First-principles data

Compound & Symmetry & System & measured & Theory & Remark & Result \\
\hline
Hf1 O4 Sn1 & Cmmm & -0.8% (010) epitaxial strain, {110} in tetragonal indexing & - & HSE06@PBE & - & computed largest gap near E_F 4.335 eV; computed highest occupied to lowest unoccupied eigenvalue gap 4.335 eV \\
Ba1 Hf1 La2 O6 & P2₁/c & (001)-oriented surface, film 17.4 angstroms in thickness & - & DFT-PBEsol & - & computed VBM–CBM gap 2.89 eV \\
La1 Ni2 Si1 & R-3m & - & - & DFT-PBEsol & - & formation enthalpy -0.67 eV atom⁻¹ \\
monoclinic zirconia & P2₁/c & - & band gap = 5.5 eV & DFT-PBEsol & - & computed VBM–CBM gap 3.59 eV \\
ordered W₀.₅Mo₀.₅OS & P-6m2 & Al substitutional on Mo, -1% biaxial strain in the (0001) plane (indexed on the ordered cell), 1 in 4 & - & PBE+D3(BJ) & - & substitution energy E_sub 0.92 eV \\
SnGe3Sb4 & P-3m1 & - & - & PET-OMAD-S (machine-learned potential) & - & bulk elastic modulus 59 GPa \\
Mg2 O3 Zn1 & P-3m1 & Sn substitutional on Mg, +1.2% biaxial strain in the (0001) plane (cubic {111}), 1 in 8 substituted & - & DFT (LDA) & - & computed largest gap near E_F 1.200 eV; computed highest occupied to lowest unoccupied eigenvalue gap 0.809 eV \\
Al5As4Sb & R3m & (11-20) surface, 8.2 Å film & - & DFT-PBEsol & - & specific surface energy 0.71 J/m2 \\
RbAlO2 & Pna21 & - & - & DFT-PBE & - & computed VBM–CBM gap 3.74 eV \\
ordered Ge₁.₅Si₁.₅N₄ & P-6 & neutral Ge vacancy, 28-atom supercell, referenced to the pure elements & - & MS2 & doubtful: it includes the strain energy of another functional's geometry & energy of formation 8.23 eV \\
Si2GeSn & Pmm2 & Mn substituting for Si (next to 2 Ge and 2 Si), 1 in 16 & - & DFT-PBEsol & - & lattice parameter a 4.055 Å; cell parameter along the b axis 4.114 Å; c-axis length 5.735 Å; mean distance between the dopant and its 4 nearest neighbours 2.398 Å; relative change in mean atomic volume -0.079 % \\
fluorite-type cobalt disilicide & - & (110)-oriented surface, film 11.3 angstroms in thickness & - & DFT-PBEsol & - & average nearest-neighbour interatomic distance 2.294 Å; extent of the slab's atomic coordinates along the surface normal 9.458 Å; shortest interatomic distance 2.276 Å \\
TiNbN2 & I41/amd & (001) surface, 4.3 Å film & - & DFT-PBE & - & DOS near E_F (about ±0.2 eV) 0.589 states/eV per atom \\
Fe7Co5NiPt & Amm2 & - & - & EAM (force field) & - & G_Hill 68.36 GPa; aggregate Young's modulus Y (VRH) 183.6 GPa; ω_max(Γ) of the simulation cell 316.7 cm⁻¹ \\
ordered Sn₀.₅Ge₀.₅Se₀.₅Te₀.₅ & R3m & (010)-oriented surface, film 8.4 angstroms in thickness & - & DFT (r2SCAN) & doubtful: it includes the strain energy of another functional's geometry & specific surface energy 0.20 J/m2 \\
ordered GeS₀.₅Te₀.₅ & Cm & neutral Ge vacancy (6-fold site), 36-atom supercell, referenced to the pure elements & - & DFT-PBE & - & energy of formation 0.69 eV \\